{"formula": "Mo1 S2 Se2 W1", "sg": "Cm", "xc": "PET-OMAD-S+D3(BJ) (machine-learned potential)", "formation energy from the elements [eV atom⁻¹]": -0.85}
{"formula": "Nb1 O10 Ta1 V2", "sg": "Amm2", "xc": "RPBE", "remark": "doubtful", "CBM effective mass [m₀]": 1.23}
{"formula": "theta-Al2O3", "sg": "C2/m", "xc": "SevenNet-0 (machine-learned potential)", "V/N [A^3/atom]": 9.6, "lab value": "volume 9.37 Å³/atom (diffraction)"}
{"formula": "Au1 In1", "sg": "P4/mmm", "case": "(110) surface, 13.0 Å thick", "xc": "revPBE+D3(BJ)", "electron work function [eV]": 4.12}
{"formula": "Al6 Re1", "sg": "Cmcm", "case": "Sn atom occupying an Al lattice site (site 2 of 3), 1 out of 24", "xc": "GGA-PBE", "lattice constant a [Å]": 7.650, "b [Å]": 6.680, "lattice constant c [Å]": 9.119, "average distance from the impurity site to the 11 nearest atoms [Å]": 2.939, "per-atom volume change ΔV/V0 [%]": 1.654}
{"formula": "As1 Mg2 Na2 Sb1", "sg": "Pmma", "case": "(110) surface, 9.0 Å thick", "xc": "HSE06 hybrid DFT", "theoretical smallest valence-to-conduction band gap at the same k-point [eV]": 1.531}
{"formula": "Al1 As1 Ga1 Sb1", "sg": "Pmm2", "case": "Fe atom occupying a Ga lattice site, 25% Fe substitution", "xc": "GGA-PBE", "lattice constant a [Å]": 4.167, "b [Å]": 4.230, "lattice constant c [Å]": 5.986, "average distance from the impurity site to the 4 nearest atoms [Å]": 2.511, "per-atom volume change ΔV/V0 [%]": -1.563}
{"formula": "L12 Fe3Pt", "sg": "Pm-3m", "xc": "revPBE", "density of states within about 0.2 eV of the Fermi energy [states/eV per atom]": 1.095, "average band velocity magnitude at EF [10⁵ m/s]": 2.902, "spin polarization ratio near the Fermi energy [%]": -66.46, "largest local magnetic moment (spin contribution) [μ_B]": 2.746, "lab value": "ordered moment 2.7 μB (for Fe)"}
{"formula": "Ge1 Si2", "sg": "P3m1", "case": "(11-20) surface, 7.8-Å-thick slab passivated with hydrogen", "xc": "GGA-PBE", "electron affinity χ [eV]": 3.19}
{"formula": "ε-TaN", "sg": "P-62m", "xc": "PET-MAD-S 1.6 (machine-learned potential)", "formation energy from the elements [eV atom⁻¹]": -1.30, "lab value": "TaN (phase not stated): formation enthalpy -58.2 kcal/mol (298 K)"}
{"formula": "zinc-blende GaN", "sg": "F-43m", "case": "Si substituting for Ga, 1 in 16", "xc": "GGA-PBEsol", "energy of substitution [eV]": 0.03}
{"formula": "PbSiC2", "sg": "P-4m2", "xc": "vdW-DF2", "theoretical largest eigenvalue gap in the neighborhood of the Fermi level [eV]": 0.947, "theoretical ε(lowest unoccupied) − ε(highest occupied) [eV]": 0.947}
{"formula": "Se1 Te1 Zn2", "sg": "P3m1", "xc": "PET-OMAD-S (machine-learned potential)", "elastic stiffness coefficient c44 [GPa]": 20.46}
{"formula": "β-PbO", "sg": "Pbcm", "case": "Al substituting for Pb, 1 in 16", "xc": "rVV10", "energy of substitution [eV]": -2.09}
{"formula": "1T-SnSe2", "case": "ultrathin sheet, 1 monolayer", "xc": "r²SCAN+rVV10", "electron affinity χ [eV]": 5.24, "lab value": "SnSe2 (P-3m1): electron affinity 5.18 eV (n-type)"}
{"formula": "Co1 Ir2", "sg": "P-3m1", "case": "(0001) surface, 6.4 Å thick", "xc": "RPBE", "density of states within about 0.2 eV of the Fermi energy [states/eV per atom]": 1.558, "spin polarization ratio near the Fermi energy [%]": 17.98, "largest local magnetic moment (spin contribution) [μ_B]": 1.873}
{"formula": "wurtzite ZnS", "sg": "P6_3mc", "case": "(11-20) surface, 5.7 Å thick", "xc": "DFT-LDA", "E_vac − E_VBM [eV]": 6.43, "lab value": "ZnS (phase not stated): ionisation energy 7.5 eV"}
{"formula": "beta-TaNO", "case": "(010) surface, 10.1 Å thick", "xc": "GGA-PBE", "surface formation energy [J/m²]": 2.95}
{"formula": "AlGaPAs", "sg": "Pmc21", "case": "(010) surface, 20.4 Å film", "xc": "GGA-PBE", "E_vac − E_VBM [eV]": 5.01}
{"formula": "In2GaSb3", "sg": "P3m1", "case": "under +2% of biaxial strain in the (0001) plane ({111} on the underlying cubic axes)", "xc": "rSCAN", "remark": "doubtful", "density of states within about 0.4 eV of the Fermi energy [states/eV per atom]": 0.041}
{"formula": "C7 Hf6 Ta1", "sg": "C2/m", "xc": "GGA-PBE", "density of states within about 0.4 eV of the Fermi energy [states/eV per atom]": 0.176}
{"formula": "hexagonal La2O2S", "sg": "P-3m1", "case": "(11-20) surface, 8.0 Å thick", "xc": "WC", "electron affinity χ [eV]": 1.46}
{"formula": "diamond-cubic Ge", "sg": "Fd-3m", "xc": "Tersoff (force field)", "Voigt–Reuss–Hill shear modulus [GPa]": 58.05, "Hill-averaged Young's modulus [GPa]": 138.7, "elastic stiffness coefficient c11 [GPa]": 138.5, "elastic stiffness coefficient c12 [GPa]": 44.43, "elastic stiffness coefficient c44 [GPa]": 66.82, "νH": 0.195, "lab value": "shear modulus 54.6 GPa, Young's modulus 137.1 GPa (diamond, single crystal, in the (111) plane), C11 129 GPa (cubic, single crystal, 298 K), C12 48.2 GPa (single crystal, 298 K, adiabatic), C44 68.3 GPa (diamond, 298 K, ultrasound), Poisson's ratio 0.27 (diamond, 300 K)"}
{"formula": "F6 In1 Sc1", "sg": "R-3", "case": "(10-10) surface, 4.9 Å thick", "xc": "GGA-PBEsol", "mean NN distance [Å]": 1.986, "separation of the closest pair of atoms [Å]": 1.807}
{"formula": "Ca2 F6 Sr1", "case": "slab cut parallel to the (110) plane, parent-cubic {111} orientation, thickness of about 10 Å, with replacement of the outermost fluorine by hydrogen", "xc": "GGA-PBEsol", "theoretical band gap Eg [eV]": 4.48}
{"formula": "Ni1 S1", "sg": "Fm-3m", "case": "(001) surface, 11.6 Å thick", "xc": "GGA-PBE", "electron work function [eV]": 5.11}
{"formula": "Al5PAs4", "sg": "Imm2", "case": "(100) surface, 6.0 Å film", "xc": "GGA-PBEsol", "theoretical smallest valence-to-conduction band gap at the same k-point [eV]": 0.500}
{"formula": "Mg1 Te3 Zn2", "sg": "Imm2", "case": "(100) surface, 8.7 Å thick", "xc": "HSE06@PBE", "theoretical band gap Eg [eV]": 2.87}
{"formula": "Ge2 La1 Pd2", "sg": "I4/mmm", "case": "neutral interstitial O atom, supercell of 25 atoms", "xc": "r2SCAN meta-GGA", "density of states within about 0.4 eV of the Fermi energy [states/eV per atom]": 0.477}
{"formula": "Br3 Cl3 Cs2 Sn1", "sg": "Fmm2", "xc": "rSCAN", "V/N [A^3/atom]": 34.3}
{"formula": "Br2 Cs1 K1", "case": "slab cut parallel to the (11-20) plane, ~7 Å thick, outermost Cs replaced by Na", "xc": "PBE0@PBE", "theoretical smallest valence-to-conduction band gap at the same k-point [eV]": 5.724}
{"formula": "Al1 Ga3 O6", "sg": "R3", "xc": "GGA-PBEsol", "theoretical band gap Eg [eV]": 3.29, "lab value": "Al0.5Ga1.5O3 (alloy, monoclinic beta, C2/m): band gap 5.15 eV (film, XPS energy loss onset)"}